First-principles data

GGA-PBEsol gives Ga3Rh2Ru in P4/mmm a calculated band gap Eg of 0.00 eV. vdW-DF2 predicts that N2OZr2(100) surface in I4/mmm (10.0 Å thick film) has an EA of 2.93 eV. r²SCAN predicts that the point defect Ir_{Co} in AgCo2Ni in I4/mmm (1 out of 18) has a substitution energy of -0.05 eV. GGA-PBEsol predicts that the point defect V_{Si}[0] (next to 3 C) in ordered Si2.5Sn1.5C in Cm (30-atom cell, μi = μi(pure element)) has a formation enthalpy of 4.03 eV. WC gives a (100) slab of Au2BaMgZn (≈9-Å-thick layer) a DOS within ~0.2 eV of EF of 0.544 states/eV per atom. HSE predicts that Ba2O6SrW(010) surface in C2/m (9.0 Å thick film) has a valence band maximum below the vacuum level of 6.06 eV. r²SCAN predicts that AgGaS2O8 in C2/m has a bulk modulus of 56 GPa. LAK predicts that the point defect Pb_{Sn} in IrNb6Sn in Pm-3 (1 out of 4) has a DOS within ~0.4 eV of EF of 0.933 states/eV per atom. r²SCAN gives the point defect V_{Ir}[0] (5-fold site) in Ir3La2Si4Ti in P-4m2 (30-atom cell, μi = μi(pure element)) a formation enthalpy of 2.34 eV. PBE0 predicts that the point defect Re_{Ga} in hexagonal GaO3Y in P6_3cm (1 out of 6) (remark: doubtful: the moment doesn't fit the electron count, so bands are partly filled on this k-mesh) has a calculated largest Eg near the Fermi energy of 1.809 eV, a calculated energy of the lowest unoccupied state relative to the highest occupied state of 0.000 eV, a net spin magnetization integrated over the cell of 3 Bohr magnetons and a maximum site-projected spin moment of 2.589 Bohr magnetons. PET-OMat-S (machine-learned potential) gives Cd4Hg6Se4Te5S in Pm a ΔHf of -0.31 eV per atom. PET-OMat-S (machine-learned potential) predicts that Co4GeNiRu3Si3 in Pm has a ΔHf of -0.33 eV per atom. PET-OMAD-S (machine-learned potential) gives the point defect H_{i}[0] in CLa5Se4 in I4 (40-atom cell, μi = μi(pure element)) a formation enthalpy of -0.75 eV. HSE predicts that LaNiPt4 in P6/mmm has a DOS within ~0.4 eV of EF of 0.539 states/eV per atom, a polycrystalline shear modulus in the Voigt-Reuss-Hill approximation of 76.38 GPa, a polycrystalline Young's modulus (Hill) of 201.7 GPa, a second-order elastic constant C11 of 281.3 GPa, a second-order elastic constant C12 of 145.9 GPa and a second-order elastic constant C13 of 127.1 GPa. v2-sregTM predicts that the (110) surface of CuAsO4 in I41md (6.7 Å film) has an EA of 7.37 eV. r2SCAN+D3(BJ)-ATM gives OZr2(010) surface in Pnnm (8.5 Å thick film) a DOS within ~0.2 eV of EF of 1.116 states/eV per atom. OFR2 gives Nb substituting for Si (site 2 of 2) in Y2Si2O7 in P21/m (1 in 8) a net spin magnetization integrated over the cell of 1 Bohr magnetons and a maximum site-projected spin moment of 0.535 Bohr magnetons. PET-OMat-S (machine-learned potential) gives Au2Nb in P6/mmm a V/N of 17.5 Å³ per atom. Measurements on Au2Nb (P6/mmm) find a volume of 16.69 Å³/atom (diffraction). SCAN+rVV10 gives CsK2Li3O12Se3 in Imm2 (remark: doubtful: it includes the strain energy of another functional's geometry) a ΔE_mix vs. F-43m CsLiSeO4 and F-43m KLiSeO4 of -3.880 meV/atom. N12 gives the point defect In_{Ga} in Fe5Ga in C2/m (1 out of 4) (remark: doubtful: it includes the strain energy of another functional's geometry) a substitution energy of 1.52 eV. PET-OMat-S (machine-learned potential) gives CoGe2ScZr in C2/m a bulk modulus of 124 GPa. rVV10 predicts that the point defect Ir_{Nb} (site 2 of 2) in NbSe2 (niobium diselenide) in P6_3/mmc (1 out of 12) has a DOS within ~0.4 eV of EF of 0.635 states/eV per atom. r²SCAN predicts that Au2S4SnSr(100) surface in I222 (16.2 Å thick film) has a calculated minimum vertical band gap of 1.480 eV. HSE gives MgLaPd in P-62m a calculated band gap Eg of 0.00 eV.